Calculated properties

Task: estimate the LDA result for Cs3SbBr6 [Fm-3m].
Answer: volume 43.1 Å³ per atom

Q: What does r2SCAN+D3(BJ) give for Kr [Fm-3m, cubic] (at 6 gigapascals)?
A: The volume is 29.9 Å³ per atom.

Q: What does HSE give for CMoN3Zr3 [P4/mmm, tetragonal]?
A: The calculated band gap is 0.00 eV.

Task: estimate the vdW-DF3-opt2 result for ordered HfBr2.5Cl0.5 [Amm2, orthorhombic].
Answer: density of states within about 0.2 eV of the Fermi level 0.457 states/eV per atom

Q: What does LDA give for γ-MoC [P-6m2]?
A: The volume is 10.0 Å³ per atom.

Task: estimate the LDA result for Ba2CuFeO3S [P4/nmm, tetragonal] (-3.6% biaxial strain parallel to (100)).
Answer: density of states within about 0.4 eV of the Fermi level 0.366 states/eV per atom, spin polarisation near the Fermi level -57.79 % and largest spin moment on one atom 3.445 μB

Task: estimate the LDA result for CdPb5Sn2Te8 [Cm, monoclinic].
Answer: hole mass (harmonic mean over directions) 0.217 m_e

Q: What does GGA-PBEsol give for pyrite-type CoPS?
A: The Poisson's ratio (Hill average) is 0.190, the longitudinal speed of sound in a polycrystal is 8.263 km/s, the transverse speed of sound in a polycrystal is 5.112 km/s and the elastic Debye temperature is 719.4 K.

Q: What does HSE give for AsBGaP [R3m, rhombohedral] (-1.2% biaxial strain parallel to (0001))?
A: The calculated smallest direct gap is 2.191 eV, the energy relative to the unstrained cell is 3.919 meV/atom and the mean in-plane stress, positive in tension is -3.083 GPa.

Q: What does GGA-PBEsol give for HgN2 [C2/m, monoclinic] (at 0.5 gigapascals) (remark: doubtful: the gap is so narrow that the bands may be inverted)?
A: The electron effective mass is 0.07 electron masses.

Q: What does HSE give for AlAs7B6 [R3, rhombohedral]?
A: The volume is 14.7 Å³ per atom.

Task: estimate the rVV10 result for C2F2O4Xe [C2/m, monoclinic] (-4.5% biaxial strain parallel to (100)).
Answer: longest distance from Xe to its first shell of neighbours 2.056 Å and strain normal to the (100) plane 5.544 %

Q: What does B3LYP give for C14H12Cl6Si2 [P-1, triclinic] (+1% biaxial strain parallel to (001))?
A: The calculated smallest direct gap is 5.634 eV.

Task: estimate the MACE-MPA-0 (machine-learned potential) result for CrTi2Zn [P4/mmm, tetragonal] (remark: without LO-TO splitting).
Answer: highest zone-center phonon 226 cm⁻¹

Q: What does PBEsol+SOC give for CuPt-ordered GaP0.5As0.5 (at 0.5 gigapascals)?
A: The hole mass (harmonic mean over directions) is 0.138 m_e.

Task: estimate the rigid-ion Morse (force field) result for Ba2O3Zn [P-3m1, trigonal] (remark: doubtful: it relaxed to a cell whose proportions differ from the given one's by over 8%).
Answer: volume 16.2 Å³ per atom
In the lab, Ba2O3Zn (C2/c) shows a volume of 17.36 Å³/atom (diffraction).

Task: estimate the PET-MAD-S 1.6 (machine-learned potential) result for Ag4Au5Zn [P2/m, monoclinic].
Answer: volume 17.3 Å³ per atom

Q: What does MACE-MPA-0 (machine-learned potential) give for Co5W [Cmmm, orthorhombic] (-1.2% biaxial strain parallel to (001))?
A: The volume is 11.2 Å³ per atom.

Task: estimate the r²SCAN result for Ag3SSe3Ta [R3m, rhombohedral] (+2% biaxial strain parallel to (11-20)).
Answer: calculated band gap 1.81 eV

Task: estimate the GGA-PBEsol result for Ge2NbPt2 [I4/mmm, tetragonal].
Answer: density of states within about 0.2 eV of the Fermi level 0.960 states/eV per atom

Q: What does r²SCAN give for Co9FeN3Ni2 [P-3m1, trigonal]?
A: The density is 8.104 g/cm³, the mean distance to the nearest neighbour is 2.000 Å, the lattice constant a is 5.245 Å, the lattice constant c is 6.414 Å and the mean distance from the Ni site to its 12 nearest neighbours is 2.628 Å.

Task: estimate the HSE06+D3(BJ) result for In2Te3 [Fmm2, orthorhombic].
Answer: calculated smallest direct gap 0.814 eV
Experimentally, In2Te3 (F-43m) has a smallest direct gap of 1.14 eV (298 K).

Q: What does GFN1-xTB (tight binding) give for Al3B2In2P7 [R3m, rhombohedral]?
A: The volume is 20.1 Å³ per atom.

Task: estimate the TASK result for CdSe3Sn2 [I4/mmm, tetragonal].
Answer: reflectance at 589 nm 46.54 %, refractive index at 589 nm 4.647, extinction coefficient at 589 nm 1.697, refractive index at 193 nm 1.041 and extinction coefficient at 193 nm 1.709

Q: What does r2SCAN+D3(BJ) give for C2H2N2S [Pnma] (at 4 GPa)?
A: The calculated smallest direct gap is 2.241 eV.

Q: What does GGA-PBEsol give for CsRb2MnO4 [I-42m] (at 0.5 GPa)?
A: The largest spin moment on one atom is 1.392 μB.

Q: What does GLLB-SC give for beta-quartz O2Si (remark: doubtful)?
A: The hole mass (harmonic mean over directions) is 5.323 m_e.

Q: What does SOGGA give for Ge3Hf4SiTi2 [Amm2, orthorhombic]?
A: The volume is 17.2 Å³ per atom.

Task: estimate the GGA-PBEsol result for AgAlZr [P-62m, hexagonal].
Answer: formation energy -0.28 eV per atom

Task: estimate the HSE result for ZrNb2WC4 [R3m].
Answer: density of states within about 0.2 eV of the Fermi level 0.251 states/eV per atom

Task: estimate the MVS result for InN2STi4 [P-6m2, hexagonal].
Answer: density of states within about 0.2 eV of the Fermi level 0.518 states/eV per atom

Task: estimate the HSEsol result for rock salt InP [Fm-3m, cubic].
Answer: bulk modulus 94 GPa
Experiment gives it a bulk modulus of 130 GPa (NaCl, high-pressure phase, extrapolated to zero pressure, ADXD).